First-principles data

Q: What does SCAN give for Al6Ni5Pd (C2/m) (under biaxial strain of +1.5% in the (010) plane)?
A: The density of states within about 0.4 eV of the Fermi energy is 0.400 states/eV per atom.

Q: What does LDA give for Ga2Ge2Se5 (P-3m1)?
A: The calculated E_g is 0.00 eV.

Q: What does PBE give for O4TaV (Cmmm) (cell parameters taken from TaNbO4)?
A: The density of states within about 0.2 eV of the Fermi energy is 0.420 states/eV per atom and the spin polarization near E_F is 82.44 %.

Task: estimate the PBE result for Hf2N2O (Cmc21).
Answer: max. Γ phonon freq. (computed cell) 852.2 cm^-1

Q: What does r2SCAN give for a 2D sheet of caesium oxide?
A: The average two-dimensional elastic modulus E_2D is 13.90 N/m.

Q: What does LDA give for ReS2Te2W (P-6m2) (remark: doubtful: it includes the strain energy of another functional's geometry)?
A: The E_f is -0.24 eV/atom.

Task: estimate the rSCAN result for scandium niobate (P-4m2).
Answer: volume 10.5 Å3/atom

Q: What does SevenNet-0 (machine-learned potential) give for MoN3NbTi (P3m1)?
A: The E_f is -0.99 eV/atom.

Q: What does MACE-MPA-0+D3(BJ) (machine-learned potential) give for CO8Si2Sn (P3) (remark: without LO-TO splitting)?
A: The highest-frequency Γ mode without LO–TO splitting is 1144 cm^-1.

Measurements on InP (F-43m) find a volume of 25.41 Å³/atom (diffraction).
Q: What does r²SCAN+D3(BJ) give for indium(III) phosphide?
A: The volume is 25.3 Å3/atom.

Task: estimate the MACE-MPA-0 (machine-learned potential) result for LiTe4Ti2 (Fd-3m).
Answer: lowest zone-center optical phonon frequency (negative if imaginary) 25.97 cm^-1

Q: What does PET-OMat-S (machine-learned potential) give for ordered Zr0.25Ti0.75Si0.5Ge0.5 (Pm) (remark: without LO-TO splitting)?
A: The highest-frequency Γ mode without LO–TO splitting is 380 cm^-1.